Computed values

At the DFT (LDA) level, BaScCu2Ge2 (space group P-3m1) shows a theoretical electronic band gap of 0.0 eV.
At the DFT-PBEsol level, B4GaP4Sb (space group I-4) (remark: without LO-TO splitting) shows a maximum zone-center phonon frequency (no LO-TO splitting) of 738 cm⁻¹.
According to DFT (LDA), AuInN2Ti4 (space group P-6m2) has an electronic DOS in a window of about ±0.2 eV centered on the Fermi energy of 0.576 states/eV per atom.
According to DFT-PBEsol, hexagonal BMg3N3 has a theoretical electronic band gap of 1.3 eV.
According to DFT-r2SCAN, Cl2Hg2P (space group C2/m) (remark: without LO-TO splitting) has a maximum zone-center phonon frequency (no LO-TO splitting) of 466 cm⁻¹.
At the DFT-HSE06 level, CdPb6Se7 (space group I4/mmm) shows a mass per unit volume of 7.902 g/cm3, a nearest-neighbor distance averaged over all atoms of 2.922 Å, an a of 4.339 Å, a unit cell dimension c of 42.60 Å and a ⟨dNN⟩ (Se site, 6-fold coordination) of 3.060 Å.
According to DFT-r2SCAN, zincblende MgS has a bulk modulus K of 61 GPa. Experiment gives MgS (Fm-3m) a bulk modulus of 78.9 GPa (powder, high-pressure equation of state).
At the r2SCAN+D3(BJ) level, AlMo2 (space group Cmcm) shows an electronic DOS in a window of about ±0.2 eV centered on the Fermi energy of 0.522 states/eV per atom.
According to DFT-r2SCAN, Rh3Sn (space group Pm-3m) has a λ of 0.459 and an electronic mean free path at T = 300 K of 4.475 nm.
According to vdW-DF-C09, SrMg2H6 (space group P-31m) (remark: doubtful) has a hole effective mass (harmonic mean over directions) of 0.860 m0.
According to PET-OMat-S (machine-learned potential), NbMoAs2 (space group Imm2) has a GH of 84.62 GPa, a polycrystalline Young's modulus (Hill) of 217.8 GPa, a νH of 0.287, a polycrystalline longitudinal elastic wave velocity vl of 5.870 km/s, a S-wave velocity of the polycrystalline material of 3.209 km/s and a ΘD (elastic) of 413.4 K.
At the DFT-r2SCAN level, Cl5FGaTl (space group P1) shows an E_form of -1.2 eV atom⁻¹.
According to r2SCAN+D3(BJ), C2HgN2 (space group I-42d) has a theoretical electronic band gap of 4.9 eV.
At the DFT-HSE06 level, AsIr2LaSi (space group I4mm) shows a theoretical electronic band gap of 0.0 eV.
According to DFT-PBEsol, Rh2Cu3 (space group R-3m) has an E_form of 0.3 eV atom⁻¹.
According to PET-OMat-S (machine-learned potential), CoLu2Ni3 (space group R-3m) has a bulk modulus K of 129 GPa.
According to DFT-PBEsol, AgCl7Cs2 (space group I4/mmm) ([001] axis strained uniaxially by +0.8%) (remark: doubtful) has a mean electronic dielectric constant ε∞ of 5.750 and a polarization-averaged long-wavelength refractive index of 2.398.
According to DFT-HSE06, AgLa2LiO2Se2 (space group P-4m2) has a theoretical electronic band gap of 3.0 eV.
At the DFT (LDA) level, Ba2CaO8Ta2 (space group R-3m) shows a theoretical electronic band gap of 4.1 eV.
At the r2SCAN+D3(BJ) level, BiO6Sr2Ta (space group C2/m) (remark: doubtful: it includes the strain energy of another functional's geometry) shows an E_form of -2.8 eV atom⁻¹.
According to DFT-PBEsol, Ba3O4Sr (space group Cmmm) has a theoretical electronic band gap of 1.9 eV.
According to DFT-PBEsol, CdHgSe4Zn2 (space group P3m1) has an E_form of -0.5 eV atom⁻¹.
According to HSEsol, LiNiRhSc (space group F-43m) (remark: without LO-TO splitting) has a maximum zone-center phonon frequency (no LO-TO splitting) of 425 cm⁻¹.
At the MACE-MPA-0 (machine-learned potential) level, Ba5Bi2OS (space group P4/mmm) shows a GH of 17.66 GPa, a polycrystalline Young's modulus (Hill) of 44.19 GPa, an elastic modulus C11 of 57.03 GPa, an elastic modulus C12 of 17.60 GPa, an elastic modulus C13 of 16.19 GPa and an elastic modulus C33 of 52.40 GPa.
At the DFT-HSE06 level, V2Zn2C (space group R-3m) shows an electronic DOS in a window of about ±0.2 eV centered on the Fermi energy of 0.368 states/eV per atom, a GH of 36.11 GPa, a polycrystalline Young's modulus (Hill) of 98.88 GPa, an elastic modulus C11 of 233.1 GPa, an elastic modulus C12 of 150.1 GPa and an elastic modulus C13 of 46.32 GPa.
At the DFT (LDA) level, Al6IrNiRh4 (space group I4/mmm) shows an E_form of -1.0 eV atom⁻¹.
At the DFT-PBEsol level, Al3Rh2Ta (space group P4mm) shows an E_form of -0.7 eV atom⁻¹.
At the DFT-HSE06 level, Hf3S2Se3Te (space group P3m1) shows an electronic DOS in a window of about ±0.2 eV centered on the Fermi energy of 0.121 states/eV per atom.
According to DFT-HSE06, Ti2Hf3WC3 (space group P3m1) has an atomic volume of 15 A^3/atom.
According to TASK, palmierite-type Ba3Nb2O8 (space group R-3m) has a theoretical electronic band gap of 6.0 eV.
According to DFT (LDA), As2P9Sb (space group P1) (remark: doubtful: it includes the strain energy of another functional's geometry) has an E_mix (ref. AsP3 and SbP3, both Pm) of 4.719 meV/atom.
According to DFT-r2SCAN, Au2Na2O4PbSn (space group C2) (in the Ag2Au2SnPbO4 lattice) has a lowest optical phonon frequency at Γ (imaginary shown as negative) of -60.24 cm⁻¹.